Simulation summary

With r2SCAN, we obtain for NbMoCN [R3m] (at a pressure of 5 GPa) a volume of 10.6 Å³ per atom.

Calculations on HfPd<sub>2</sub> [I4/mmm] with N12 yield a volume of 16.6 Å³ per atom.

Calculations on BeCd2Se3 [Cc] with PBEsol yield a volume of 23.6 Å³ per atom.

Calculations on Li3Sb [Fm-3m] (+1% biaxial strain in the (001) plane) with PBEsol yield a volume of 17.2 Å³ per atom. Experimentally, unstrained Li3Sb (Fm-3m) has a volume of 17.75 Å³/atom (diffraction).

Calculations on La2GeMoO8 [I-4] (+1.6% biaxial strain in the (001) plane) with r²SCAN+SOC yield a volume of 13.9 Å³ per atom.

Calculations on PtSi4C4Sn [P3m1] with PET-OMat-S (machine-learned potential) yield a volume of 13.0 Å³ per atom.

Calculations on BaAuGa3 [I4mm] with HISS yield a volume of 22.5 Å³ per atom.

Calculations on InGa3Al2As6 [Cm] with r2SCAN yield a volume of 23.7 Å³ per atom.

With PBEsol, we obtain for V<sub>2</sub>Pt<sub>3</sub>Ir<sub>3</sub> [P-6m2] a volume of 14.0 Å³ per atom.

With r2SCAN, we obtain for ScAg<sub>2</sub>Zn<sub>3</sub> [P6/mmm] a volume of 17.0 Å³ per atom.

With PBEsol, we obtain for bismuth oxide (Bi<sub>2</sub>O<sub>3</sub>) [R-3c] a volume of 15.9 Å³ per atom. As measured, Bi2O3 (P-421c) has a volume of 16.91 Å³/atom (diffraction).

Calculations on lanthanum trialuminide (LaAl<sub>3</sub>) [Pm-3m] with rSCAN yield a volume of 22.0 Å³ per atom.

With EAM (force field), we obtain for PtAu2 [C2/m] a volume of 16.3 Å³ per atom.

With mBEEF, we obtain for Pd [Fm-3m] (+0.8% biaxial strain in the (110) plane) a volume of 14.8 Å³ per atom. Experimentally, unstrained Pd (Fm-3m) has a volume of 14.75 Å³/atom (diffraction).

Calculations on BaSrSn<sub>2</sub>Se<sub>4</sub> [P2/m] with WC yield a volume of 30.2 Å³ per atom.

With r2SCAN, we obtain for Ba<sub>4</sub>LiZn [P4/mmm] a volume of 47.1 Å³ per atom.

With PET-OMat-S (machine-learned potential), we obtain for MgZnO2 [P4/mmm] (at 15 GPa) a volume of 9.2 Å³ per atom.

With LDA, we obtain for Rb<sub>2</sub>AuCuSe<sub>2</sub> [C2/m] a volume of 31.4 Å³ per atom.

Calculations on Sc<sub>2</sub>HfCdC [P4/mmm] with PBEsol yield a volume of 18.0 Å³ per atom.

Calculations on MgYSn2 [P4/mmm] with HSEsol yield a volume of 23.8 Å³ per atom.

With optPBE-vdW, we obtain for CuRh<sub>3</sub> [I4/mmm] a volume of 13.7 Å³ per atom.

Calculations on ZnRhCuSi [F-43m] with r²SCAN+SOC yield a volume of 12.7 Å³ per atom.

With PET-OMAD-S+D3(BJ) (machine-learned potential), we obtain for Bi3SbSe4Te2 [Cm] a volume of 27.6 Å³ per atom.

With r2SCAN, we obtain for ordered In<sub>0.5</sub>Ga<sub>0.5</sub>P [Cmmm] a volume of 24.2 Å³ per atom.

With PBEsol, we obtain for HgZn<sub>4</sub>Se<sub>4</sub>Te [Imm2] a volume of 24.6 Å³ per atom.

Calculations on YCoGa<sub>5</sub> [P4/mmm] with MS2 yield a volume of 16.6 Å³ per atom.

Calculations on Mg<sub>3</sub>Cd<sub>2</sub>HgSe<sub>6</sub> [P3m1] with r²SCAN+SOC yield a volume of 27.6 Å³ per atom.

With PET-OMat-S (machine-learned potential), we obtain for Ru3CN2 [Amm2] a volume of 10.8 Å³ per atom.

With r2SCAN, we obtain for Pd<sub>4</sub>Zn<sub>2</sub>CdSn [P4/mmm] a volume of 15.7 Å³ per atom.

With PBEsol+D3, we obtain for MgZnGaAl<sub>2</sub> [I4mm] a volume of 17.7 Å³ per atom.

With PBEsol, we obtain for Ag<sub>2</sub>CdSnS<sub>2</sub>Se<sub>2</sub> [Fmm2] a volume of 25.4 Å³ per atom.

Calculations on PbCd<sub>4</sub>Se<sub>5</sub> [Imm2] with LDA yield a volume of 29.2 Å³ per atom.